Calculated properties

With r2SCAN meta-GGA, we obtain for C15 Zn₂Zr (Fd-3m, no. 227) a mean atomic volume of 16.6 Å³/atom. In the lab, it shows a volume of 16.86 Å³/atom (diffraction). With r²SCAN+D4, we obtain for tetragonal HfSiTe (hafnium silicon telluride) (I4/mmm, no. 139) a mean atomic volume of 22.8 Å³/atom. As measured, HfSiTe (P4/nmm) has a volume of 21.84 Å³/atom (diffraction). With r2SCAN meta-GGA, we obtain for the (001) surface of Hf3ZnC2Bi (C2/m) a surface energy per unit area of 2.33 J m⁻². Calculations on orthorhombic AlAs₂In (Pca2₁, no. 29) with HSE06 hybrid DFT yield a calculated E_g^dir of 1.60 eV and a calculated E_g (with SOC) of 1.49 eV. With r2SCAN meta-GGA, we obtain for triclinic Ba₃₂Ga₁₂O (P1, no. 1) a B_0 of 13 GPa. Calculations on the (100) orthorhombic Mn₂Os₃Si surface (Cmcm, no. 63) with r2SCAN meta-GGA yield a surface energy per unit area of 2.68 J m⁻². Calculations on LiTa3O8 (C2/c) with r2SCAN meta-GGA yield a modulus of rigidity (G) of 69 GPa and an elastic modulus (E) of 174 GPa. With r2SCAN meta-GGA, we obtain for CsInW2O8 (P-3m1) an energy gain on self-trapping of an excess electron of 0.94 eV, an electron polaron level below the CBM of 2.43 eV and a depth of the self-trapped electron level on W of 2.43 eV. Calculations on trigonal SSeZr (P-31m, no. 162) with r²SCAN+rVV10 yield a mean atomic volume of 24.4 Å³/atom. With DFT (PBEsol), we obtain for monoclinic Nb₃O₆Y (Cm, no. 8) a mean atomic volume of 12.6 Å³/atom. With r2SCAN meta-GGA, we obtain for W3C2 (P63/mmc) a mean atomic volume of 11.7 Å³/atom. With r2SCAN meta-GGA, we obtain for TiMnGe (Pnma) a theoretical density of 6.42 g/cm3, an E_hull (compound itself excluded from the hull) of 30 meV atom⁻¹, an E_coh of 4.48 eV atom⁻¹ and a total density of states (TDOS) at E_F of 0.22 per eV per atom.